DFT results

| Crystal | Space group | Case | Method | Remark | Result | observed |
|---|---|---|---|---|---|---|
| ordered Sn$_{0.25}$Ge$_{0.625}$Si$_{0.125}$ | R3m | biaxially strained by -3% in the (0001) plane | DFT-PBEsol | - | volume per atom 24 Å^3/atom | - |
| PtHg$_{2}$ | Fm$\bar{3}$m | - | DFT-r2SCAN | - | electronic density of states near the Fermi level (within about 0.2 eV) 0.318 states/eV per atom; average Fermi velocity 11.20 10⁵ m/s | - |
| Co$_{2}$TiAl$_{4}$ | Cm | - | WC | doubtful: it includes the strain energy of another functional's geometry | formation energy per atom -0.4 eV/atom | - |
| CoRuCu | P3m1 | - | DFT-PBE | - | electronic density of states near the Fermi level (within about 0.2 eV) 1.269 states/eV per atom; spin polarization around the Fermi energy -22.66 %; largest single-site spin moment (m$_{max}$) 1.344 μ_B | - |
| Fe$_{2}$CoAl | P4/mmm | - | DFT-PBE | - | electronic density of states near the Fermi level (within about 0.2 eV) 0.835 states/eV per atom; average Fermi velocity 2.345 10⁵ m/s; spin polarization around the Fermi energy -67.63 %; C$_{11}$ 180.7 GPa; C$_{12}$ 180.5 GPa; C$_{13}$ 141.4 GPa | - |
| YNbO$_{4}$ | Pmc2$_{1}$ | - | HSE06@PBE | - | computed direct band gap 4.978 eV | YNbO4 (C2/c): band gap 4.4 eV (transmittance) |
| Zn$_{3}$SeTe$_{2}$ | P3m1 | - | PET-OMAD-S+D3(BJ) (machine-learned potential) | - | lowest optical phonon frequency at Γ (imaginary shown as negative) 26.23 cm-1 | - |
| bulk Janus 3R-MoSSe | - | +2% strain applied along the [11$\bar{2}$0] axis | HSE06@PBE | - | computed direct band gap 2.052 eV | - |